{"compound": "Fe4LaBa3O12", "space_group": "R-3", "method": "DFT (r2SCAN)", "average volume per atom [Å^3/atom]": 12.2}
{"compound": "MnCoCs2F6", "space_group": "Fm-3m", "method": "r²SCAN+rVV10", "average volume per atom [Å^3/atom]": 15.3}
{"compound": "silicon dicarbodiimide (Si(CN2)2)", "space_group": "P-4n2", "method": "DFT (PBE)", "average volume per atom [Å^3/atom]": 20.3}
{"compound": "high-temperature trivanadium pentoxide", "method": "DFT (r2SCAN)", "formation energy [eV/atom]": -2.67, "experiment": "V3O5 (P2/c): formation enthalpy -1979 kJ/mol, or -2.564 eV/atom (powder, 298.15 K, combustion calorimetry)"}
{"compound": "Lu3H2O3F", "space_group": "Imm2", "method": "hybrid DFT (HSE06)", "theoretical lowest direct bandgap [eV]": 5.31}
{"compound": "Ga2Ir3Sr", "space_group": "P6/mmm", "method": "DFT (PBEsol)", "net spin moment [Bohr magnetons per atom]": 0.00}
{"compound": "Ca2AgZn", "space_group": "Fm-3m", "method": "DFT (r2SCAN)", "average volume per atom [Å^3/atom]": 24.7}
{"compound": "MnMgLi2F6", "space_group": "R3", "method": "r²SCAN+U", "density [g/cm³]": 3.29, "formation energy ΔE_cp relative to the most competing phases [meV/atom]": 19}
{"compound": "Au3Lu3Sb4", "space_group": "I-43d", "method": "hybrid DFT (HSE06)", "theoretical lowest direct bandgap [eV]": 1.19}
{"compound": "PbPdTh", "space_group": "F-43m", "method": "DFT (r2SCAN)", "density [g/cm³]": 11.33, "crystal binding energy relative to isolated atoms [eV/atom]": 5.10}
{"compound": "TiMnI2Cl2", "space_group": "P2/m", "method": "r²SCAN+U+rVV10", "density [g/cm³]": 4.12, "formation energy ΔE_cp relative to the most competing phases [meV/atom]": 27}
{"compound": "barytocalcite barium calcium carbonate", "method": "DFT (r2SCAN)", "bulk modulus K [GPa]": 63, "experiment": "bulk modulus 57 GPa (barytocalcite, monoclinic, single crystal, 300 K, high-pressure single-crystal and powder XRD)"}
{"compound": "Ir2BaO6", "space_group": "P-31m", "method": "DFT (r2SCAN)", "density [g/cm³]": 7.55, "crystal binding energy relative to isolated atoms [eV/atom]": 5.11, "total density of states (TDOS) at E_F [per eV per atom]": 0.103}
{"compound": "TaInS2", "space_group": "P-6m2", "method": "r²SCAN+rVV10", "formation energy [eV/atom]": -1.02}
{"compound": "LaCo4", "space_group": "I4/mmm", "method": "DFT (r2SCAN)", "site magnetic moment (max.) [Bohr magnetons]": 1.96, "μ_0M [T]": 0.97, "absolute spin polarisation at the Fermi level [%]": 50, "energy advantage of parallel spin alignment over the best alternative arrangement [meV per magnetic atom]": 45.8}
{"compound": "Mo2IrB2", "space_group": "Pnnm", "method": "DFT (PBE)", "net spin moment [Bohr magnetons per atom]": 0.00}
{"compound": "RbPdCrF6", "space_group": "F-43m", "method": "DFT (r2SCAN)", "formation energy [eV/atom]": -2.53}
{"compound": "RbCo2F7", "space_group": "P4/mbm", "method": "DFT (r2SCAN)", "net spin moment [Bohr magnetons per atom]": 0.00}
{"compound": "CaPoF6", "space_group": "P4_2/m", "method": "hybrid DFT (HSE06)", "formation energy [eV/atom]": -2.91}
{"compound": "Mn5LiO8", "space_group": "I-4m2", "method": "DFT (r2SCAN)", "formation energy [eV/atom]": -2.09}
{"compound": "OsUNaO6", "space_group": "Cm", "method": "DFT (r2SCAN)", "theoretical bandgap [eV]": 0.27}
{"compound": "TlHgI3", "space_group": "Pnma", "method": "r²SCAN+rVV10", "formation energy [eV/atom]": -0.48}
{"compound": "BaNa4P2", "space_group": "R-3m", "method": "r²SCAN+rVV10", "average volume per atom [Å^3/atom]": 25.0}
{"compound": "monocalcium silicate (CaSiO3)", "space_group": "I4/mcm", "method": "DFT (r2SCAN)", "density [g/cm³]": 4.24, "formation energy ΔE_cp relative to the most competing phases [meV/atom]": 194, "crystal binding energy relative to isolated atoms [eV/atom]": 6.14, "experiment": "CaSiO3 (wollastonite, P-1): density 2.9 g/cm³ (specific gravity)"}
{"compound": "Ni3CoH", "space_group": "Pm-3m", "method": "DFT (PBEsol)", "average volume per atom [Å^3/atom]": 8.8}
{"compound": "TiRhMn2O6", "space_group": "P1", "method": "r²SCAN+U", "theoretical lowest direct bandgap [eV]": 0.58}
{"compound": "Mn3Pb5O12", "space_group": "R3", "method": "r²SCAN+U", "formation energy [eV/atom]": -1.49}
{"compound": "ReGdO4I2", "space_group": "I-4m2", "method": "DFT (r2SCAN)", "theoretical lowest direct bandgap [eV]": 1.85}
{"compound": "InLiCl2", "space_group": "I4/mcm", "method": "hybrid DFT (HSE06)", "theoretical lowest direct bandgap [eV]": 0.80}
{"compound": "cadmium silicon diarsenide (CdSiAs2)", "space_group": "P-4m2", "method": "DFT (r2SCAN)", "average volume per atom [Å^3/atom]": 24.0}
{"compound": "Ti2UH6", "space_group": "R3", "method": "DFT (r2SCAN)", "net spin moment [Bohr magnetons per atom]": 0.27}
{"compound": "Fe2LiCl5", "space_group": "I4_1/amd", "method": "r²SCAN+U+rVV10", "net spin moment [Bohr magnetons per atom]": 0.00}